{"formula": "Sr2MnSbO6", "sg": "I4/mmm", "xc": "DFT-r2SCAN", "average volume per atom [Å^3/atom]": 12.5}
{"formula": "LiTiOF3", "sg": "Cc", "xc": "DFT-r2SCAN", "average volume per atom [Å^3/atom]": 11.4}
{"formula": "KMg2AlTe4", "sg": "P3121", "xc": "HSEsol", "average volume per atom [Å^3/atom]": 33.9}
{"formula": "Li2NiFe3F12", "sg": "P321", "xc": "r2SCAN+U", "average volume per atom [Å^3/atom]": 10.7}
{"formula": "CdV2(P2O7)2", "sg": "P-1", "xc": "r2SCAN+U", "average volume per atom [Å^3/atom]": 11.9, "experimental value": "volume = 11.79 Å³/atom (diffraction)"}
{"formula": "LiAg2VO4", "sg": "Pmn2_1", "xc": "r2SCAN+rVV10", "average volume per atom [Å^3/atom]": 12.9}
{"formula": "NaRhGeO4", "sg": "Imma", "xc": "DFT-r2SCAN", "average volume per atom [Å^3/atom]": 11.3}
{"formula": "Hf3TeSe2S3", "sg": "Cm", "xc": "r2SCAN+rVV10", "average volume per atom [Å^3/atom]": 25.4}
{"formula": "Cs2CrCl4F2", "sg": "C2/m", "xc": "r2SCAN+U+rVV10", "average volume per atom [Å^3/atom]": 27.0}
{"formula": "ZrMnCoRh", "sg": "F-43m", "xc": "DFT-r2SCAN", "average volume per atom [Å^3/atom]": 15.2}
{"formula": "AuSBr7", "sg": "Cm", "xc": "r2SCAN+rVV10", "average volume per atom [Å^3/atom]": 32.5}
{"formula": "Pt2Ge3Ir2S5", "sg": "P1", "xc": "DFT-r2SCAN", "average volume per atom [Å^3/atom]": 16.5}